Crystal, Space group, System, Theory, Remark, Result, experimental value
RuW3Ni2Ag2Al8, Fmmm, -, r2SCAN+rVV10, -, ΔE_f -0.15 eV per atom, -
Fe-Pt-Mg compound FePt3Mg2, P4/mmm, -, DFT-LDA, -, "near-Fermi-level density of states (DOS, window half-width ≈ 0.2 eV) 0.898 states/eV per atom; degree of spin polarisation around E_F -64.53 %; highest spin moment of any atom 3.033 Bohr magnetons", -
Sc2Hf5ZrN8, I4/mmm, -1% biaxial strain in the (110) plane, MACE-MPA-0 (machine-learned potential), -, E_strain 4.222 meV per atom; mean in-plane stress (negative in compression) -5.978 GPa, -
lithium mercury thallium telluride LiHg2TlTe4, C2, -, PET-OMAD-S (machine-learned potential), -, configurational energy (I-42m ordering taken as zero) -0.714 meV per atom, -
sulfur, I4/mmm, at 3 GPa, optPBE-vdW, -, average volume per atom 21.1 A^3/atom, "S (Fddd) at ambient pressure: volume 25.76 Å³/atom (298 K, diffraction)"
Lu-Zr-In compound LuZr4In, Cmmm, -, r2SCAN+SOC, -, average volume per atom 23.7 A^3/atom, -
cadmium tin chloride CdSnCl6, R-3, -, optB86b-vdW, -, electron effective mass 0.47 m_0, -
Hf4NbWN6, Amm2, -, rMS-RPBEl, doubtful: it includes the strain energy of another functional's geometry, ΔE_f -1.20 eV per atom, -
indium scandium oxide In3ScO6, R-3, -, r2SCAN meta-GGA, -, ΔE_f -2.33 eV per atom, -
WV3P4, Pm, -, r2SCAN meta-GGA, -, "near-Fermi-level density of states (DOS, window half-width ≈ 0.2 eV) 0.459 states/eV per atom", -
C2N2Se3, Pnma, -, DFT (PBEsol), doubtful: it includes the strain energy of another functional's geometry, ΔE_f 0.54 eV per atom, -
AuCd2InSe4, Cm, -, SOGGA, -, ΔE_f -0.35 eV per atom, -